Crystal & Space group & Case & Method & Remark & Result & experiment \\
\hline
Sr$_{3}$Fe$_{2}$O$_{5}$ & Immm & +1% biaxial strain in the (001) plane & HSEsol & doubtful & net magnetization 0.80 μB/atom & - \\
ordered Ge$_{0.5}$Sn$_{0.5}$F$_{2}$ & P4/nmm & - & rev-vdW-DF2 & - & enthalpy of formation -2.16 eV per atom & - \\
B$_{3}$P$_{2}$As & I-4m2 & - & DFT-LDA & - & harmonic average of the effective mass of holes over crystal directions 0.265 m₀ & - \\
BiScTe$_{3}$ & - & 2D sheet & DFT-LDA & - & calculated band gap 0.58 eV & - \\
Au$_{3}$CdSn & P3m1 & +1.2% shear strain between [11-20] and [0001] & SevenNet-0 (machine-learned potential) & - & strain energy per atom 0.011 meV per atom; tangential stress 0.024 GPa & - \\
CuAlCr$_{4}$S$_{8}$ & F-43m & +1.5% biaxial strain in the (001) plane, other dimensions held & PBE0 & - & maximum local spin moment 2.853 μB & unstrained CuAlCr4S8 (F-43m): ordered moment 2.2 μB (for Cr, 2 K, powder neutron diffraction) \\
ScRuAl$_{2}$O$_{6}$ & R3 & - & DFT (PBEsol) & - & density of states N(E) averaged over approximately E$_{F}$ ± 0.2 eV 0.544 states/eV per atom; spin polarisation in the vicinity of the Fermi level -99.44 %; maximum local spin moment 0.762 μB & - \\
ordered Na$_{0.25}$Rb$_{0.75}$H & Pmmm & Pmmm order & PET-MAD-S 1.6 (machine-learned potential) & - & average volume per atom 23.6 Å³ per atom & - \\
ordered NiSi$_{0.25}$Ge$_{0.75}$ & Pm & -0.8% biaxial strain in the (100) plane & r2SCAN meta-GGA & - & density of states N(E) averaged over approximately E$_{F}$ ± 0.2 eV 0.255 states/eV per atom; strain energy per atom 1.284 meV per atom; direction-averaged in-plane stress σ$_{ip}$ (positive for tension) -1.974 GPa & - \\
TiWO$_{5}$ & Pm & -3.6% uniaxial strain along [001] & DFT (PBEsol) & - & unit-cell edge length a 6.195 Å; cell length b 3.708 Å; c 7.071 Å; ρ$_{calc}$ 6.378 g/cm^3; mean nearest-neighbour (NN) spacing 1.861 Å; shortest W–X distance (X in the first shell) 1.778 Å & - \\
In2Sb2SeTe5 & Cm & - & DFT-LDA & doubtful & density of states N(E) averaged over approximately E$_{F}$ ± 0.2 eV 0.242 states/eV per atom & - \\
Ni$_{7}$Au & P4/mmm & -3% biaxial strain in the (001) plane & DFT (PBE) & - & strain along the (001) plane normal 3.886 % & - \\